Calculated properties

## AgNb3O8 (silver niobium oxide) (C2/c, No. 15)
MACE-MPA-0 (machine-learned potential) results
B_0: 101 GPa

## intermetallic Hf2ZrRh (P4/mmm, No. 123), -0.8% uniaxial strain parallel to [110]
HSE06 results
electronic density of states near the Fermi level (within about 0.2 eV): 0.690 states/eV per atom
average band velocity magnitude at E_F: 4.212 10⁵ m/s
strain energy: 0.649 meV atom⁻¹
uniaxial stress σ (positive in tension): -1.270 GPa

## Fe8Co2SnSi (iron cobalt tin silicide) (I4/mmm, No. 139)
r2SCAN results
formation enthalpy: 0.03 eV per atom

## Cs2NaInF6 (Fm-3m)
r2SCAN results
lowest optical-branch frequency at the BZ center (negative for an imaginary mode): 76.11 cm-1

## intermetallic TiPtZnIn (F-43m, No. 216), at the lattice parameters of TiNiZnIn
r2SCAN results
remark: without LO-TO splitting
highest optical phonon frequency at Γ: 231 cm-1

## tetragonal tungstic oxide (P4/ncc, No. 130), uniaxially strained by +3% along [110], zero transverse strain
HSE06 results
remark: doubtful
theoretical band-gap energy: 1.72 eV
measured: WO3 (P21/c): band gap 2.6 eV (n-type)

## MgPt2Ga (I4/mmm)
MS2 results
theoretical band-gap energy: 0.00 eV

## gallium(III) antimonide, [110], [001] shear strain component = +4.5%
r2SCAN0 results
theoretical band-gap energy: 1.37 eV
measured: unstrained GaSb (ZnS type, F-43m): band gap 0.7 eV (298 K)

## rock-salt GaP (Fm-3m)
r2SCAN results
remark: without LO-TO splitting
highest optical phonon frequency at Γ: 128 cm-1
measured: GaP (F-43m): highest zone-centre phonon 364.8 cm⁻¹ (far-infrared ellipsometry)

## GaSnSe3 (gallium tin selenide) (P-31m, No. 162), biaxially strained by +0.75% in the (0001) plane
rVV10 results
electronic density of states near the Fermi level (within about 0.2 eV): 0.114 states/eV per atom
strain energy: 1.082 meV atom⁻¹
mean in-plane stress σ_∥ (positive = tensile): 0.824 GPa

## intermetallic AgLa2Y (P4mm, No. 99), at the lattice parameters of MgLa2Y
PBEsol results
ab-plane ρ × λ: 10.00 10⁻¹⁶ Ω m²
ρ × λ parallel to the c axis: 15.62 10⁻¹⁶ Ω m²

## Cd2HgZnS4 (cadmium mercury zinc sulfide) (Pmm2, No. 25)
PBEsol results
remark: doubtful
⟨ε_∞⟩: 7.415
isotropically averaged refractive index n(λ → ∞): 2.723